Simulation summary

When GeCrTe₃ in R3̄, no. 148 ((0001)-plane biaxial strain: +1%) is calculated with PBE+D3(BJ), the mean atomic volume is 26.6 Å³ per atom. Measurements on unstrained GeCrTe3 (R-3) find a volume of 27.36 Å³/atom (270 K, diffraction).

We ran LDA on V₂ZnCdO₇ in C2, no. 5 ((001)-plane biaxial strain: +0.75%) and found that its mean atomic volume is 12.5 Å³ per atom.

We ran r²SCAN on B1 aluminum nitride ((111)-plane biaxial strain: -2%) and found that its mean atomic volume is 7.9 Å³ per atom. In experiments on unstrained AlN (P63mc), the volume is 10.43 Å³/atom (diffraction).

When Ti4VCN4 in R3m (+1.5% biaxial strain in the (0001) plane) is calculated with GFN1-xTB (tight binding), the mean atomic volume is 9.0 Å³ per atom.

We ran PBEsol on SiGe in P3̄m1, no. 164 ((0001)-plane biaxial strain: +2.4%) and found that its mean atomic volume is 22.3 Å³ per atom.

We ran r²SCAN on L12 Pd₃Fe and found that its mean atomic volume is 14.4 Å³ per atom.

When La2ScAlO6 in I4/m is calculated with SevenNet-0 (machine-learned potential), the mean atomic volume is 12.2 Å³ per atom.

We ran PET-MAD-S 1.6 (machine-learned potential) on B₂NP in P3m1, no. 156 ((112̄0)-plane biaxial strain: +2%) and found that its mean atomic volume is 9.1 Å³ per atom.

When AlB₂N₃ in Amm2, no. 38 (pressure: 1 GPa) is calculated with LDA, the mean atomic volume is 9.3 Å³ per atom.

When V₃Ti₃C₂N₄ in C2/m, no. 12 ((001)-plane biaxial strain: -1.2%) is calculated with PET-OMat-S (machine-learned potential), the mean atomic volume is 9.2 Å³ per atom.

We ran PBEsol on Ge₃Si₃N₈ in R3, no. 146 ((0001)-plane biaxial strain: -1.5%) and found that its mean atomic volume is 10.2 Å³ per atom.

When mercury(II) oxide in F4̄3m, no. 216 is calculated with optB88-vdW+U, the mean atomic volume is 18.4 Å³ per atom. In the lab, HgO (Imm2) shows a volume of 16.13 Å³/atom (diffraction).

We ran SevenNet-0 (machine-learned potential) on A-type gadolinia and found that its mean atomic volume is 14.5 Å³ per atom. As measured, Gd2O3 (Ia-3) has a volume of 15.80 Å³/atom (293 K, diffraction).

When CoIrRuW in Pmmm, no. 47 is calculated with r²SCAN, the mean atomic volume is 13.4 Å³ per atom.

We ran PBEsol on SnGeS₂ in R3̄m, no. 166 and found that its mean atomic volume is 21.3 Å³ per atom.

When tetragonal rutile tin dioxide is calculated with PW91, the mean atomic volume is 12.5 Å³ per atom. Experiment gives it a volume of 11.91 Å³/atom (diffraction).

When WSnO₅ in Pm, no. 6 ((001)-plane biaxial strain: -1.5%) is calculated with PBEsol, the mean atomic volume is 13.3 Å³ per atom.

When Zn₂Hg₂SSe₃ in Pm, no. 6 is calculated with PBEsol, the mean atomic volume is 24.7 Å³ per atom.

When SnSi₃ in P3m1, no. 156 ((0001)-plane biaxial strain: +1.6%) is calculated with revPBE, the mean atomic volume is 24.9 Å³ per atom.

When TiLi₈O₆ in R3̄, no. 148 is calculated with PBEsol, the mean atomic volume is 8.2 Å³ per atom.

When Mg₄SeTe₃ in P3m1, no. 156 ((0001)-plane biaxial strain: +0.75%) is calculated with PBE, the mean atomic volume is 32.8 Å³ per atom.

When kesterite-type copper nickel tin sulfide is calculated with SevenNet-l3i5 (machine-learned potential), the mean atomic volume is 19.4 Å³ per atom.

We ran r²SCAN+D3(BJ) on GaInSe₂ in P3m1, no. 156 ((0001)-plane biaxial strain: +1.5%) and found that its mean atomic volume is 27.6 Å³ per atom.

When rock-salt LiCl in Fm-3m is calculated with PBE, the mean atomic volume is 17.2 Å³ per atom. In experiments on it, the volume is 17.00 Å³/atom (diffraction).